Simulation summary

- trigonal Ag<sub>2</sub>GaAl<sub>2</sub> (No. 164), lattice fixed to that of Pd<sub>2</sub>GaAl<sub>2</sub>: DFT-r2SCAN mean distance to the nearest neighbour 2.492 Å, mean distance from the Ag site to its 11 nearest neighbours 2.715 Å
- orthorhombic strontium bromide iodide (SrIBr) (No. 62): DFT-r2SCAN volume 33.9 Å³/atom
- Ga2AlNP2 (I-4m2), +3% uniaxial strain along [001]: PET-OMAD-S+D3(BJ) (machine-learned potential) mean lattice thermal conductivity at 300 K 27.29 W/(m K), lattice thermal conductivity across the c axis at 300 K 29.96 W/(m K), mean lattice thermal conductivity at 300 K with a single isotope of each element 27.86 W/(m K)
- hexagonal Ti<sub>6</sub>SeO<sub>5</sub> (No. 189): DFT-PBEsol (remark: without LO-TO splitting) top optical phonon 489 cm-1
- NbV5N3 (Cm): DFT-PBEsol density of states within about 0.4 eV of the Fermi level 0.597 states/eV per atom, shear modulus (Hill average) 148.2 GPa, Young's modulus (Hill average) 378.6 GPa, highest zone-centre vibration of the computed cell 697.0 cm⁻¹, energy of mixing from Nb2N and V2N in the P-31m structure 36.33 meV/atom, Poisson's ratio (Hill average) 0.277
- rhombohedral Na<sub>2</sub>HgSnCl<sub>6</sub> (No. 146): DFT-PBEsol energy of formation -1.24 eV/atom
- In2Ga3As4Sb (R3m), +2% biaxial strain in the (0001) plane, other dimensions held: DFT-r2SCAN mean distance to the nearest neighbour 2.565 Å, shortest distance from Sb to its first shell of neighbours 2.673 Å, longest distance from Sb to its first shell of neighbours 2.750 Å
- orthorhombic VPd<sub>2</sub> (No. 71), -2.4% axial strain along [001] at fixed cross-section: DFT-r2SCAN mean distance to the nearest neighbour 2.650 Å, shortest distance from V to its first shell of neighbours 2.672 Å, longest distance from V to its first shell of neighbours 2.722 Å
- rhombohedral PtN<sub>2</sub>O<sub>2</sub> (No. 166), under 3 GPa: rVV10 volume 12.8 Å³/atom
- monoclinic Sc<sub>5</sub>Nb<sub>2</sub>O<sub>12</sub> (No. 12): BEEF-vdW density of states within about 0.4 eV of the Fermi level 0.070 states/eV per atom
- tetragonal HfZrRu<sub>2</sub>Sb<sub>2</sub> (No. 115): vdW-DF2 density of states within about 0.4 eV of the Fermi level 1.131 states/eV per atom, highest zone-centre vibration of the computed cell 176.3 cm⁻¹, energy of mixing from HfRuSb and ZrRuSb in the F-43m structure -0.746 meV/atom
- tetragonal Ti<sub>2</sub>Mo<sub>2</sub>Rh (No. 139): DFT-PBEsol calculated band gap 0.00 eV
- Na4BaSb2 (R-3m): DFT-PBEsol (remark: doubtful) static permittivity 21.7
- infinite-layer CaCuO<sub>2</sub>, uniaxial strain ∥ [110]: -1.5%: DFT-HSE06 (remark: without LO-TO splitting) top optical phonon 620 cm-1; vs measured: CaCuO2 (infinite-layer, P4/mmm): highest zone-centre phonon = 573 cm⁻¹ (film, 300 K, infrared reflectivity)
- CdMg4S2Se3 (R3m): DFT-PBEsol energy of formation -1.14 eV/atom
- orthorhombic YAgSSe (No. 35), uniaxial strain ∥ [010]: +0.75%: DFT-PBEsol energy relative to the unstrained cell 0.342 meV/atom, uniaxial stress, positive in tension 0.659 GPa
- tetragonal SrCaTiPtO<sub>6</sub> (No. 82): DFT (LDA) (remark: doubtful: the cell and its end members may not have kept one structure) energy of mixing from Sr2TiPtO6 and Ca2TiPtO6 in the I4/m structure 4.874 meV/atom
- cubic LaOH (No. 216): SG4 volume 14.7 Å³/atom
- triclinic HfSe<sub>2</sub>BrCl (No. 1): r2SCAN+D3(BJ) (remark: doubtful) mean electron mass 1.31 m_e
- tetragonal TaRu<sub>3</sub>In<sub>2</sub> (No. 123): DFT-r2SCAN lattice constant a 3.183 Å, lattice constant c 9.578 Å, density 12.22 g/cm³, mean distance to the nearest neighbour 2.724 Å
- elpasolite Cs<sub>2</sub>NaInF<sub>6</sub>: DFT-HSE06 calculated smallest direct gap 7.784 eV
- chalcopyrite ZnSnN2 (I-42d), -0.5% biaxial strain in the (001) plane: DFT-r2SCAN calculated band gap 0.38 eV
- hexagonal WRh<sub>5</sub> (No. 189): DFT-PBEsol energy of formation -0.19 eV/atom
- rhombohedral Ta<sub>4</sub>W (No. 166): DFT-PBEsol calculated band gap 0.00 eV
- trigonal La<sub>2</sub>YO<sub>3</sub> (No. 164), under biaxial strain of +2.4% in the (0001) plane: GAM volume 17.2 Å³/atom
- Ti2SSeTe2 (P3m1), -2.4% (0001) biaxial strain: DFT-HSE06 calculated band gap 0.00 eV
- tetragonal Y<sub>2</sub>VAsO<sub>8</sub> (No. 119): GLLB-SC mean electron mass 2.94 m_e
- tetragonal InB<sub>4</sub>PSb<sub>4</sub> (No. 82): DFT-PBEsol energy of formation 0.33 eV/atom
- orthorhombic SrPdNi (No. 74): DFT-PBEsol density of states within about 0.2 eV of the Fermi level 0.695 states/eV per atom, shear modulus (Hill average) 37.32 GPa, Young's modulus (Hill average) 98.71 GPa, Poisson's ratio (Hill average) 0.322, longitudinal speed of sound in a polycrystal 4.266 km/s, transverse speed of sound in a polycrystal 2.184 km/s
- tetragonal silver indium sulfide, under biaxial strain of -4.5% in the (001) plane: DFT-r2SCAN volume 23.9 Å³/atom; vs measured: unstrained AgInS2 (I-42d): volume = 24.16 Å³/atom (diffraction)
- AgAlSiSe4 (I-4), +2% uniaxial strain along [001]: DFT-HSE06 calculated smallest direct gap 3.217 eV
- Al4SnSb2Te (I-42m): LMBJ (remark: doubtful) mean electron mass 0.20 m_e